Simulation summary

We ran rVV10 on Hf₂S₃Se₃V in No. 156 (on the lattice of Hf2SnS3Se3) and found that its computed energy band gap is 0.00 eV.

We ran HSE06 on ordered In₀.₂₅Ga₀.₂₅Al₀.₅P in No. 8 (-1.5% biaxial strain in the (001) plane) and found that its computed energy band gap is 2.09 eV.

We ran LDA on ordered Hf₀.₅Zr₀.₅WSi₂ in No. 6 (remark: doubtful: it includes the strain energy of another functional's geometry) and found that its formation energy per atom is -0.50 eV per atom.

We ran PBEsol on ordered TaIn₀.₅Al₀.₅ in No. 119 (on the lattice of Zr2InAl) and found that its density of states within about 0.2 eV of the Fermi energy is 0.789 states/eV per atom, its Fermi velocity averaged over the Fermi surface is 3.664 10⁵ m/s, its polarization-averaged intraband plasma energy is 3.984 eV, its Drude plasma frequency for light polarized in the basal plane is 3.290 eV, its Drude ħω_p (c-axis component) is 5.096 eV and its bulk resistivity × MFP, directional mean is 12.86 10⁻¹⁶ Ω m².

When NaLiBe2Sb2 in P-3m1 (+3.6% uniaxial strain along [11-20]) is calculated with DD-RSH-CAM, the computed energy band gap is 1.06 eV.

Experimentally, WO2 (P21/c) has a volume of 11.09 Å³/atom (diffraction). When tungsten dioxide in No. 225 is calculated with mBEEF, the atomic volume is 9.8 Å^3/atom.

We ran AM05 on the lead cadmium telluride Pb₃CdTe₄ in No. 12 (remark: doubtful: it includes the strain energy of another functional's geometry) and found that its formation energy per atom is -0.34 eV per atom.

When ordered In₀.₂Ga₀.₈Sb in No. 160 (-1.2% biaxial strain in the (0001) plane) is calculated with PBE0, the computed energy band gap is 1.06 eV.

In experiments on unstrained GaAs (P63mc), a = 3.989, c = 6.564 Å (powder). In experiments on unstrained GaAs (cubic, F-43m), the density is 5307 kg/m³ (single crystal). When wurtzite gallium(III) arsenide in No. 186 (-1.5% biaxial strain in the (11-20) plane) is calculated with HSE06, the cell length a is 3.970 Å, the cell parameter along the c axis is 6.500 Å, the mass density is 5.350 g/cm³, the mean nearest-neighbour distance is 2.434 Å, the shortest As–neighbor distance in the first coordination shell is 2.434 Å and the maximum first-shell bond length around arsenic is 2.448 Å.

When intermetallic HfIn₂Zn in No. 119 is calculated with r2SCAN, the formation energy per atom is -0.08 eV per atom.

When intermetallic HfPt₂Ga in No. 194 (+1.5% biaxial strain in the (11-20) plane, other dimensions held) is calculated with HISS, the density of states within about 0.2 eV of the Fermi energy is 0.268 states/eV per atom, the total energy per atom referenced to zero strain is 10.73 meV atom⁻¹ and the mean in-plane stress (negative in compression) is 6.560 GPa.

When ordered Ca₂NCl₀.₅I₀.₅ in No. 166 is calculated with r2SCAN+D3(BJ)-ATM, the atomic volume is 20.5 Å^3/atom.